With optB88-vdW, we obtain for WSTe (R3m) (remark: without LO-TO splitting) a maximum zone-center phonon frequency (no LO-TO splitting) of 381 cm⁻¹.

Calculations on In4AlP2Sb3 (R3m, no. 160) with PET-OMAD-S+D3(BJ) (machine-learned potential) (remark: without LO-TO splitting) yield a maximum zone-center phonon frequency (no LO-TO splitting) of 342 cm⁻¹.

Calculations on ordered Ge0.5Si2.5N4 (Pm, no. 6) (-1.5% axial strain in the [010] direction) with GFN1-xTB (tight binding) (remark: without LO-TO splitting) yield a maximum zone-center phonon frequency (no LO-TO splitting) of 864 cm⁻¹.

Calculations on PbSrHf2O6 (P4/mmm, no. 123) with SevenNet-0 (machine-learned potential) (remark: without LO-TO splitting) yield a maximum zone-center phonon frequency (no LO-TO splitting) of 760 cm⁻¹.

Calculations on ordered Si0.5Ge0.5 (P3m1, no. 156) (-1% axial strain in the [0001] direction) with Tersoff (force field) (remark: without LO-TO splitting) yield a maximum zone-center phonon frequency (no LO-TO splitting) of 512 cm⁻¹. Measurements on Si0.5Ge0.5 (diamond-type random alloy, Fd-3m) find a highest zone-centre phonon of 490 cm⁻¹ (film, 300 K, Raman scattering).

With DFT (PBEsol), we obtain for AgHF2 (R-3m, no. 166) (at 4 GPa) (remark: doubtful; without LO-TO splitting) a maximum zone-center phonon frequency (no LO-TO splitting) of 1920 cm⁻¹.

Calculations on MnCoNi (P3m1, no. 156) with MEAM (force field) (remark: without LO-TO splitting) yield a maximum zone-center phonon frequency (no LO-TO splitting) of 255 cm⁻¹.

With DFT (PBEsol), we obtain for Cr3Si-type Mo3Os (biaxially strained by -2.4% in the (001) plane) (remark: without LO-TO splitting) a maximum zone-center phonon frequency (no LO-TO splitting) of 322 cm⁻¹.

Calculations on NbZr3O8 (Pmm2, no. 25) with SevenNet-l3i5 (machine-learned potential) (remark: without LO-TO splitting) yield a maximum zone-center phonon frequency (no LO-TO splitting) of 639 cm⁻¹.

With PET-OMat-S (machine-learned potential), we obtain for FeCd13 (C2/m, no. 12) (remark: without LO-TO splitting) a maximum zone-center phonon frequency (no LO-TO splitting) of 152 cm⁻¹.

Calculations on RhAuGe2 (Pmn2_1, no. 31) with PET-OMAD-S (machine-learned potential) (remark: without LO-TO splitting) yield a maximum zone-center phonon frequency (no LO-TO splitting) of 245 cm⁻¹.

With PET-OMat-S (machine-learned potential), we obtain for ZrHf2N4 (Pm) (remark: without LO-TO splitting) a maximum zone-center phonon frequency (no LO-TO splitting) of 832 cm⁻¹.

With PET-OMAD-S (machine-learned potential), we obtain for NbC (P-6m2, no. 187) (with the lattice vectors of NbN) (remark: without LO-TO splitting) a maximum zone-center phonon frequency (no LO-TO splitting) of 547 cm⁻¹. Experiment gives unstrained NbC (Fm-3m) a zone-centre TO phonon of 17 THz (zone-centre optical mode, TO and LO not distinguished).

With DFT-LDA, we obtain for a two-dimensional crystal of ordered Ge0.5Sn0.5Se2 (+2.4% in-plane biaxial strain) (remark: without LO-TO splitting) a maximum zone-center phonon frequency (no LO-TO splitting) of 276 cm⁻¹.

Calculations on Fe2PtNi (P2/m, no. 10) with PET-OMat-S (machine-learned potential) (remark: without LO-TO splitting) yield a maximum zone-center phonon frequency (no LO-TO splitting) of 264 cm⁻¹.

With r2SCAN meta-GGA, we obtain for LaYLu2O6 (P4/mmm) (remark: without LO-TO splitting) a maximum zone-center phonon frequency (no LO-TO splitting) of 801 cm⁻¹.

Calculations on In2GaAlN4 (Cm) with DFT (PBE) (remark: without LO-TO splitting) yield a maximum zone-center phonon frequency (no LO-TO splitting) of 666 cm⁻¹.

Calculations on InGa4AlSb6 (R3) with PET-OMat-S+D3(BJ) (machine-learned potential) (remark: without LO-TO splitting) yield a maximum zone-center phonon frequency (no LO-TO splitting) of 310 cm⁻¹.

Calculations on Ca3PCl3 perovskite (under +3.6% shear between [110] and [001]) with DFT (PBEsol) (remark: without LO-TO splitting) yield a maximum zone-center phonon frequency (no LO-TO splitting) of 278 cm⁻¹.

With DFT (PBEsol), we obtain for Pb2In (I4/mmm, no. 139) (remark: without LO-TO splitting) a maximum zone-center phonon frequency (no LO-TO splitting) of 84 cm⁻¹.

Calculations on a two-dimensional crystal of TiTe2 with DFT (PBEsol) (remark: without LO-TO splitting) yield a maximum zone-center phonon frequency (no LO-TO splitting) of 271 cm⁻¹.

Calculations on Pd6GeSi2 (P-62m, no. 189) with MACE-MPA-0 (machine-learned potential) (remark: without LO-TO splitting) yield a maximum zone-center phonon frequency (no LO-TO splitting) of 341 cm⁻¹.

Calculations on Sr2TaSnO6 (P4/mmm) with MACE-MPA-0 (machine-learned potential) (remark: without LO-TO splitting) yield a maximum zone-center phonon frequency (no LO-TO splitting) of 580 cm⁻¹.

Calculations on YSc2AlN4 (P4/mmm) with MACE-MPA-0 (machine-learned potential) (remark: without LO-TO splitting) yield a maximum zone-center phonon frequency (no LO-TO splitting) of 719 cm⁻¹.

Calculations on Mg2CdCaO4 (Cm, no. 8) with SevenNet-0 (machine-learned potential) (remark: without LO-TO splitting) yield a maximum zone-center phonon frequency (no LO-TO splitting) of 509 cm⁻¹.

Calculations on GeSi5 (Pmma) (at 1.5 GPa) with Tersoff (force field) (remark: without LO-TO splitting) yield a maximum zone-center phonon frequency (no LO-TO splitting) of 542 cm⁻¹.

With DFT (PBE), we obtain for ordered AlP0.5As0.5 (P-4m2, no. 115) (under +5.4% shear between [100] and [001]) (remark: without LO-TO splitting) a maximum zone-center phonon frequency (no LO-TO splitting) of 410 cm⁻¹.

Calculations on B2 TiFe (+3.6% (001) biaxial strain, out-of-plane dimension fixed) with r2SCAN meta-GGA (remark: without LO-TO splitting) yield a maximum zone-center phonon frequency (no LO-TO splitting) of 228 cm⁻¹.

Calculations on Ca2AlTaO6 (I4/m) with MACE-MPA-0 (machine-learned potential) (remark: without LO-TO splitting) yield a maximum zone-center phonon frequency (no LO-TO splitting) of 832 cm⁻¹.

With DFT (PBEsol), we obtain for w-InN (biaxially strained by +0.5% in the (11-20) plane) (remark: without LO-TO splitting) a maximum zone-center phonon frequency (no LO-TO splitting) of 557 cm⁻¹. Experimentally, InN (F-43m) has a highest zone-centre phonon of 457 cm⁻¹ (film, Raman scattering).

With AM05, we obtain for MgMn (Pm-3m, no. 221) (remark: not the ground state; without LO-TO splitting) a maximum zone-center phonon frequency (no LO-TO splitting) of 301 cm⁻¹.

With DFT (PBEsol), we obtain for ordered NaCl0.5Br0.5 (R-3m, no. 166) (remark: without LO-TO splitting) a maximum zone-center phonon frequency (no LO-TO splitting) of 208 cm⁻¹.